Computed values

monoclinic SrCaPt$_2$O$_6$ (space group C2/m) | optB88-vdW (remark: doubtful: it includes the strain energy of another functional's geometry) | enthalpy of formation: -1.92 eV/atom
monoclinic CuNi$_2$Se$_4$ (space group C2/m) | DFT-LDA | near-Fermi-level density of states (DOS, window half-width ≈ 0.2 eV): 0.609 states/eV per atom
L12 TiPd$_3$ | v2-sregTM (remark: doubtful: the average over energy may be far from the value at the Fermi level itself, and can even change the other way) | near-Fermi-level density of states (DOS, window half-width ≈ 0.4 eV): 0.856 states/eV per atom
trigonal Ru$_2$AgCu$_5$ (space group P3m1), +1.5% uniaxial strain along [0001] | r2SCAN meta-GGA | strain averaged over the two transverse directions: -0.329 %
tetragonal Li$_2$MgPbS$_4$ (space group I$\bar{4}$) | PET-MAD-S 1.6 (machine-learned potential) | Hill-averaged shear modulus G$_H$: 17.16 GPa | Young's modulus (Voigt–Reuss–Hill average): 44.53 GPa | C$_{11}$: 47.96 GPa | C$_{12}$: 27.68 GPa | C$_{13}$: 31.91 GPa | C$_{33}$: 52.71 GPa
cubic CsNa$_2$Bi (space group Fm$\bar{3}$m), on the lattice of CsNa2Sb | r2SCAN meta-GGA | electron effective mass: 0.08 m_0
cubic BeIn$_5$O$_8$ (space group F$\bar{4}$3m) | r2SCAN meta-GGA | near-Fermi-level density of states (DOS, window half-width ≈ 0.4 eV): 0.105 states/eV per atom
monoclinic ZnHgSe$_2$ (space group P2$_1$/m) | HSE06 hybrid DFT | calculated band gap: 1.19 eV
orthorhombic ScNbF$_8$ (space group Amm2) | PET-MAD-S 1.6+D3(BJ) (machine-learned potential) | enthalpy of formation: -3.65 eV/atom
trigonal HfNbPtS$_6$ (space group P3m1) | HSE12s | near-Fermi-level density of states (DOS, window half-width ≈ 0.2 eV): 0.199 states/eV per atom
monoclinic SrAu$_2$Se$_2$ (space group C2/c) | r2SCAN meta-GGA | hole conductivity effective mass (directional harmonic mean): 0.842 m_0
tetragonal BiOBr (space group P4/nmm), -4.5% biaxial strain in the (001) plane | G0W0+BSE | median energy of optical transitions: 5.892 eV
trigonal NbNi$_2$Rh$_3$Al$_2$ (space group P3m1) | GGA-PBEsol | near-Fermi-level density of states (DOS, window half-width ≈ 0.2 eV): 0.733 states/eV per atom
rhombohedral YFeO$_3$ (space group R$\bar{3}$c) | SCAN+rVV10 | near-Fermi-level density of states (DOS, window half-width ≈ 0.2 eV): 0.193 states/eV per atom | spin polarisation near the Fermi level: -14.93 % | largest atomic spin magnetic moment: 4.132 μ_B
monoclinic Ag$_2$In$_2$STe$_3$ (space group C2) | r2SCAN meta-GGA | enthalpy of formation: -0.41 eV/atom
orthorhombic Sr$_2$CuCrO$_3$S (space group Pmmn), spins 90° spiral | HSE06 hybrid DFT (remark: doubtful: the k-mesh, or the interpolation on it, may be too coarse) | relative energy (ferromagnetic start = 0): -49.12 meV per Cr atom
tetragonal Fe$_2$Ru$_9$Pd (space group P4/mmm) | PET-OMat-S (machine-learned potential) (remark: without LO-TO splitting) | highest phonon wavenumber at q = 0 (without LO–TO splitting): 233 1/cm
triclinic C$_{10}$H$_6$F$_6$N$_2$O$_2$ (space group P$\bar{1}$) | r²SCAN+D3(BJ) | volume per atom: 9.8 Å³ per atom [lab value: volume = 10.64 Å³/atom (294 K, diffraction)]
tetragonal Zn$_5$S$_4$Te (space group I$\bar{4}$) | r²SCAN+rVV10 | calculated band gap: 2.25 eV
orthorhombic CrRhNi$_2$ (space group F222), -1.2% biaxial strain in the (001) plane | GGA-PBEsol (remark: doubtful: it relaxed to a cell whose proportions differ from the given one's by over 8%) | magnetization M: 0.00 μ_B/atom
cubic HfZr$_3$Co$_4$Fe$_4$In$_4$ (space group P$\bar{4}$3m) | GGA-PBEsol | polycrystalline P-wave velocity: 5.519 km/s | speed of sound (shear waves, polycrystal): 3.047 km/s | θ$_D$ from the mean sound velocity: 413.2 K
trigonal GaAl$_3$SbAs$_3$ (space group P3m1), +1.2% biaxial strain in the (0001) plane | HSE06 hybrid DFT | calculated band gap: 0.62 eV
tetragonal Nb$_8$Ru (space group I4/mmm), +1% uniaxial strain along [100] | DFT-LDA | near-Fermi-level density of states (DOS, window half-width ≈ 0.2 eV): 0.974 states/eV per atom
tetragonal CO$_2$ (space group P4$_2$/mnm), at 1.5 GPa | rVV10 (remark: doubtful: two programs disagree under rVV10) | hole conductivity effective mass (directional harmonic mean): 2.557 m_0